Computed values

formula	symmetry	case	functional	remark	result	lab value
KGaAsH	P3m1	-	GGA-PBEsol	doubtful: two programs disagree under PBEsol	directional harmonic mean hole mass ⟨1/mh*⟩⁻¹ 0.151 m₀	-
tetragonal SnSi2Ge3	I-4m2	-	GGA-PBEsol	-	elastic constant C44 55.24 GPa; Poisson's ratio (Voigt–Reuss–Hill average) 0.229; Vickers hardness (empirical model) 6.977 GPa; aggregate compressional wave velocity VP 5.327 km/s; polycrystalline transverse sound velocity 3.159 km/s; Debye temperature derived from elastic moduli 363.8 K	-
monoclinic Sr6S5	C2/m	-	r²SCAN	-	density 3.439 g cm⁻³; mean nearest-neighbor separation 3.015 Å; a-axis length 7.403 Å; cell length b 12.82 Å; c 7.405 Å; β (conventional cell) 109.5 degrees	-
orthorhombic ScTi2Nb3Mo3Ga3	Cmm2	-	GGA-PBEsol	doubtful: it relaxed to a cell whose proportions differ from the given one's by over 8%	bulk modulus 162 GPa	-
orthorhombic CoGe (cobalt monogermanide)	Pnma	-	r²SCAN	-	density of states within about 0.4 eV of the Fermi energy 0.742 states/eV per atom	-
tetragonal ZrIr2Ni	P4/mmm	-	GGA-PBEsol	without LO-TO splitting	top zone-centre optical mode 229 cm-1	-
rhombohedral CaCd2Zn2Te5	R3m	+0.75% uniaxial strain along [0001]	HSE	-	calculated band gap 1.55 eV	-
monoclinic Cu2ZnGeSeS3	Cm	-	GGA-PBEsol	doubtful: the gap is so narrow that the bands may be inverted	effective mass of electrons 0.07 m₀	-
monoclinic In3AlSb3As	Cm	-	HSE	-	enthalpy of formation -0.27 eV/atom	-
triclinic Al4S2Te3Se	P1	-	r²SCAN	doubtful	directional harmonic mean hole mass ⟨1/mh*⟩⁻¹ 0.681 m₀	-
rhombohedral Ba2SrW2O9	R-3m	-	GGA-PBEsol	-	Voigt–Reuss–Hill shear modulus 61.97 GPa; isotropic Young's modulus in the Voigt–Reuss–Hill (VRH) scheme 157.4 GPa; elastic constant C11 224.1 GPa; elastic constant C12 78.29 GPa; elastic constant C13 66.75 GPa; elastic constant C33 166.2 GPa	-
orthorhombic ZrPd2	Fddd	-	r²SCAN	-	enthalpy of formation -0.79 eV/atom	-
tetragonal BaRhGa3	I4mm	-	r²SCAN	-	300 K lattice-scattering resistivity in the basal plane 28.89 micro-ohm cm; phonon resistivity ρph parallel to c at T = 300 K 56.31 micro-ohm cm; λ 0.717; mean free path le of conduction electrons at 300 K 4.397 nm	-
monoclinic Y4GaSi3	Cm	-	DFT-LDA	-	volume 21.0 Å³/atom	-
orthorhombic HfZr2TiN4	Pmmm	-	GGA-PBEsol	-	volume 11.2 Å³/atom	-
monoclinic Fe8CoNi3	C2/m	-	GGA-PBEsol	-	magnetic moment per atom 2.06 μB/atom	-
trigonal NbSnS2Se2	P-3m1	-	HSE06+D3(BJ)	-	bulk modulus 50 GPa	-
monoclinic Zr2Nb2CN	P2/m	on the lattice of Zr2Mo2CN	HSEsol	-	density of states within about 0.2 eV of the Fermi energy 0.317 states/eV per atom	-
rutile-type ZrO2	P42/mnm	at 4 GPa	r²SCAN	-	volume 12.7 Å³/atom	ZrO2 (P21/c) at ambient pressure: volume 11.72 Å³/atom (diffraction)
triclinic Hg3As2BrCl	P1	-	r2SCAN+D3(BJ)-ATM+SOC	-	effective mass of electrons 0.31 m₀	-
tetragonal NiPdZn2As2	P-4m2	+1.5% uniaxial strain along [100]	PET-OMat-S (machine-learned potential)	-	energy relative to the unstrained structure 0.846 meV/atom; uniaxial stress (tension positive) 1.118 GPa	-
monoclinic Ga2AlSbAs2	Cm	-	HSE	-	effective mass of electrons 0.08 m₀	-
tetragonal Ba2WO4	I4/mmm	-	GGA-PBEsol	-	volume 15.2 Å³/atom	-
K2SnSTe2	P3m1	-	PET-MAD-S 1.6 (machine-learned potential)	-	bulk modulus 27 GPa	-